Calculated properties

At the r2SCAN meta-GGA level, tetragonal ZnGa2SnP4 (#82) shows a calculated density of 4.34 g/cc, a ΔE vs. competing phases of 4 meV per atom and a cohesive energy (E_coh) of 3.39 eV/atom. At the Boltzmann equation in r2SCAN level, monoclinic BePO2N (#9) (temperature: 300) shows an isotropic average of the lattice thermal conductivity tensor at 300 K (Boltzmann transport, r2SCAN meta-GGA) of 52.28 W m⁻¹ K⁻¹, a lattice thermal conductivity along the least conductive direction at 300 K (r2SCAN) of 47.4 W m⁻¹ K⁻¹, a ratio of maximum to minimum directional lattice thermal conductivity at 300 K from the Boltzmann transport equation with the r2SCAN functional of 1.26, a ⟨Γ/ω⟩ (phonon BTE, r2SCAN, 300 K) of 0.50 % and a coherence fraction κC/(κP + κC) at 300 K from r2SCAN BTE calculations of 0.00 %. When GaSe (P63/mmc) is measured, the volume is 24.24 Å³/atom (diffraction). According to r2SCANh, tetragonal GaSe (#140) has a cell volume per atom of 23.8 Å³/atom. According to r2SCAN+U, NaAg3Cu12O8 (R-3m) has a ΔEf of -0.57 eV/atom. At the r2SCAN meta-GGA level, Rh5Si3 (Pbam) shows a cell volume per atom of 13.2 Å³/atom. According to r2SCAN meta-GGA, orthorhombic NaZnAlS3 (#31) (remark: without LO-TO splitting) has a highest Γ-point phonon frequency of 494 cm^-1. At the HSE06 hybrid DFT level, G-La2Si2O7 (temperature: 300) shows a lattice part of the thermal conductivity parallel to c at 300 K (Boltzmann transport theory, HSE06 hybrid DFT) of 1.50 W m⁻¹ K⁻¹. According to optB88-vdW, Mo4Si2P7 (R3m) has a magnetic moment of 0.00 μB per atom. According to HSE06 hybrid DFT, tetragonal Rb2(OH)I (#99) has a theoretical E_gap of 4.44 eV. At the r2SCAN+rVV10 level, orthorhombic Ba2CeS4 (#55) shows a largest principal value of the r2SCAN BTE lattice thermal conductivity tensor at 300 K of 5.12 W m⁻¹ K⁻¹. According to r2SCAN meta-GGA, tetragonal Ca2NiCoN2 (#136) has a largest atomic magnetic moment of 1.22 μ_B, a net magnetization of 0.13 T, a magnitude of the spin polarisation of the Fermi-level density of states of 99 % and an energy gain of the FM state over the most stable alternative spin configuration of 16.6 meV per magnetic atom. According to HSE06 hybrid DFT, orthorhombic CdAs (#61) has a theoretical Eg (direct) of 0.84 eV. According to r2SCAN+rVV10, rhombohedral Li2PbSnBi6 (#160) has a shear modulus of 18 GPa and a Young's modulus E of 46 GPa. According to r2SCAN meta-GGA, orthorhombic Gd2TiO5 (#62) has a calculated density of 6.60 g/cc, a ΔE vs. competing phases of -33 meV per atom and a cohesive energy (E_coh) of 7.03 eV/atom. At the G0W0 from r2SCAN level, C15 HfMo2 shows a G0W0 electron lifetime at 2 eV of 11.1 fs, a G0W0 electron inelastic scattering length at 2 eV of 3.5 nm, a G0W0 electron inelastic scattering length at 5 eV of 0.6 nm, a G0W0 hole lifetime at 2 eV of 6.9 fs and an inelastic scattering length of holes at 2 eV in the G0W0 approximation of 2.0 nm. According to r2SCAN+rVV10, triclinic RuW2Te4 (#2) has a shear modulus of 28 GPa and a Young's modulus E of 72 GPa. According to a model fitted to full electron-phonon transport (PBEsol, on bands fitted to HSE06's), rhombohedral TlHoS2 (#166) has an n-type PF_max (averaged over directions, model fitted to full electron-phonon matrix elements) of 6.4 μW/(cm K²). According to r2SCAN meta-GGA, cubic Mn2TiSi (#225) has a bulk modulus B of 215 GPa. According to r2SCAN meta-GGA, monoclinic Cs3CuSiTe4 (#14) has a cell volume per atom of 42.8 Å³/atom. According to BEEF-vdW against the same mixture relaxed again, cubic LaNiBi (#216) (compare: mixture) has a reaction energy for formation from competing phases with the BEEF-vdW functional of 10 meV per atom. At the r2SCAN meta-GGA level, rhombohedral Tl6UO12 (#148) (temperature: 300) shows a c-axis lattice thermal conductivity at 300 K from the Boltzmann transport equation with r2SCAN of 2.77 W m⁻¹ K⁻¹. According to r2SCAN+U, monoclinic Ti5B12O26 (#5) has a calculated density of 3.68 g/cc. According to r2SCAN meta-GGA, trigonal Mg2HgSe3 (#156) has a shear modulus of 16 GPa and a Young's modulus E of 43 GPa. According to DFT (PBEsol), hexagonal Ti2VC3 (#194) has a calculated density of 5.34 g/cc, a ΔE vs. competing phases of 40 meV per atom and an electronic density of states at the Fermi level N(EF) of 0.55 per eV per atom.